Q: What does r2SCAN+U+rVV10 give for Cu8V7ReO32 (Cm)?
A: The shear modulus is 46 GPa and the E is 118 GPa.

Task: estimate the r2SCAN result for ScMoN2 (R-3m).
Answer: bulk modulus B 254 GPa

Q: What does r2SCAN+rVV10 give for MgZnTeSe (R3m)?
A: The atomic volume is 27.3 Å³ per atom.

Task: estimate the r2SCAN result for Sr<sub>20</sub>Ta<sub>8</sub>O<sub>39</sub> (P1).
Answer: calculated density 6.32 g/cm³, energy above the convex hull of competing phases 27 meV atom⁻¹, atomisation energy per atom 6.33 eV per atom and N(E<sub>F</sub>) 0.07 per eV per atom

When SrPd2As2 (I4/mmm) is measured, the band gap is 0 eV (ThCr2Si2 type, collapsed tetragonal, a metal, no gap).
Q: What does HSE06 with spin-orbit coupling give for SrPd<sub>2</sub>As<sub>2</sub> (I4/mmm)?
A: The calculated bandgap energy is 0.00 eV.

Q: What does HSE06 give for MgGa<sub>2</sub>SiN<sub>4</sub> (I-42m)?
A: The calculated bandgap energy is 4.20 eV.

Q: What does r2SCAN give for Fe<sub>3</sub>B<sub>2</sub> (Cmmm)?
A: The calculated density is 6.99 g/cm³, the energy above the convex hull of competing phases is 29 meV atom⁻¹, the atomisation energy per atom is 5.50 eV per atom and the N(E<sub>F</sub>) is 0.41 per eV per atom.

Q: What does r2SCAN give for the (221) surface plane of Cs<sub>2</sub>Te<sub>3</sub> (Cmc2<sub>1</sub>)?
A: The E<sub>surf</sub> is 0.16 J/m2.

When (As3S4)(AsF6) (Pbcm) is measured, the volume is 19.96 Å³/atom (diffraction).
Q: What does r2SCAN+rVV10 give for (As<sub>3</sub>S<sub>4</sub>)(AsF<sub>6</sub>) (Pbcm)?
A: The atomic volume is 19.1 Å³ per atom.

Q: What does HSE06 give for Zn<sub>4</sub>TeSe<sub>3</sub> (I-42m)?
A: The calculated E<sub>g</sub>^dir is 2.30 eV and the calculated E<sub>gap</sub> with SO coupling is 2.10 eV.

Q: What does r2SCAN give for Ti<sub>4</sub>GeC<sub>3</sub> MAX phase?
A: The net magnetic moment μ is 0.00 μB/atom.

Q: What does r2SCAN give for rock-salt ScS (Fm-3m)?
A: The shear modulus is 60 GPa and the E is 152 GPa.

Q: What does HSE06 give for Sc<sub>2</sub>O<sub>2</sub>(TeO<sub>3</sub>) (P2<sub>1</sub>/c)?
A: The calculated bandgap energy is 4.95 eV.

Task: estimate the r2SCAN result for the (111) surface plane of FeIr<sub>3</sub> (Pm-3m).
Answer: E<sub>ad</sub> of O using r²SCAN 0.15 eV, E<sub>ad</sub> of N using r²SCAN -1.05 eV and nitrogen adsorption energy minus oxygen adsorption energy with the r2SCAN meta-GGA functional -1.194 eV

Q: What does the study of adsorption in HSE06+D4 (starting from r2SCAN's structures) give for the (001) surface plane of TiVN (P4/nmm)?
A: The H adsorption energy (HSE06+D4) is 0.22 eV, the ΔE<sub>ads</sub>(OH) at the HSE06-D4 level is -0.50 eV and the E<sub>ads</sub>(H) − E<sub>ads</sub>(OH) (HSE06+D4) is 0.73 eV.

Task: estimate the r2SCAN, against HSE06's band edges result for interstitial Co in La3SnO6 (R-3).
Answer: donor level below the CBM 1.55 eV, defect acceptor level above the valence band edge 2.12 eV and deepest defect energy level (above the VBM or below the CBM, whichever is closer) 1.55 eV

Task: estimate the r2SCAN+rVV10 result for CaAl<sub>5</sub> (P6/mmm).
Answer: formation energy from the elements -0.14 eV per atom

Task: estimate the a hybrid's calculation of manganese's light (HSE06 ΔSCF on r2SCAN+U's structure, scaled to measurement) result for Ca2AlO3Cl (P4/nmm).
Answer: photon energy of Mn(II) emission 1.7 eV

Q: What does HSE06 give for cubic ZrV<sub>2</sub>O<sub>7</sub> (Pa-3)?
A: The net magnetic moment μ is 0.00 μB/atom.

Q: What does r2SCAN give for Ba4As2Se (I-42d) (no spin)?
A: The calculated density is 5.20 g/cm³ and the atomisation energy per atom is 4.02 eV per atom.

Task: estimate the r2SCAN result for the H<sub>i</sub> defect in TiGeSi (C2/c).
Answer: binding energy of an extra hydrogen atom to the host lattice -0.50 eV, partial atomic volume of a single added H atom 3.1 Å^3 and change in the cell's net magnetic moment due to a single hydrogen interstitial 0.00 Bohr magnetons

Q: What does r2SCAN give for ZnPt(CN)<sub>4</sub> (P4<sub>2</sub>/mcm)?
A: The calculated density is 3.14 g/cm³, the energy above the convex hull of competing phases is 225 meV atom⁻¹ and the atomisation energy per atom is 5.58 eV per atom.

Task: estimate the r2SCAN+rVV10 result for the (001) surface plane of α-GeSe (Pnma).
Answer: E<sub>surf</sub> 0.35 J/m2

Task: estimate the r2SCAN+rVV10 result for ThCuPO (P4/nmm).
Answer: bulk modulus B 150 GPa